Calculated properties

CaH2O2, 2D form, under an in-plane biaxial strain of -1.5% / DFT (r2SCAN) (remark: without LO-TO splitting) / top zone-centre optical mode 3888 cm^-1
NiSi in Pmmn, +2.4% uniaxial strain along [010], other dimensions held / DFT (LDA) (remark: without LO-TO splitting) / top zone-centre optical mode 423 cm^-1 [lab value: NiSi (Pnma): highest zone-centre phonon 398 cm⁻¹ (film, Raman scattering at room temperature)]
ordered WSe0.5Te1.5, 2D form, uniaxial strain ε_yy = +3%, y in-plane and ⊥ shortest lattice vector / rev-vdW-DF2 (remark: without LO-TO splitting) / top zone-centre optical mode 255 cm^-1
HfNbC2 in P4/mmm / RPBE (remark: without LO-TO splitting) / top zone-centre optical mode 603 cm^-1
GaBNAs in P-6m2, #187, uniaxially strained by -1% along [11-20] / PET-OMAD-S+D3(BJ) (machine-learned potential) (remark: without LO-TO splitting) / top zone-centre optical mode 926 cm^-1
scandium orthoniobate (ScNbO4) in P-4m2, #115, at the lattice parameters of YNbO4 / DFT-PBEsol (remark: without LO-TO splitting) / top zone-centre optical mode 594 cm^-1
Sc2InAlN4 in C2/m, #12, uniaxially strained by +2.4% along [100] / DFT-PBEsol (remark: without LO-TO splitting) / top zone-centre optical mode 642 cm^-1
Cd6SeSTe4 in C222, #21 / PET-MAD-S 1.6+D3(BJ) (machine-learned potential) (remark: without LO-TO splitting) / top zone-centre optical mode 241 cm^-1
ordered ZnS0.5Se0.5 in P-4m2, #115 / DFT (LDA) (remark: without LO-TO splitting) / top zone-centre optical mode 301 cm^-1
LiFeNbO4 in Imma, #74 / PET-OMat-S (machine-learned potential) (remark: without LO-TO splitting) / top zone-centre optical mode 652 cm^-1
CaPbTi2O6 in I4mm / MACE-MPA-0 (machine-learned potential) (remark: without LO-TO splitting) / top zone-centre optical mode 785 cm^-1
InGa5P6 in Cm, #8 / PET-OMat-S+D3(BJ) (machine-learned potential) (remark: without LO-TO splitting) / top zone-centre optical mode 383 cm^-1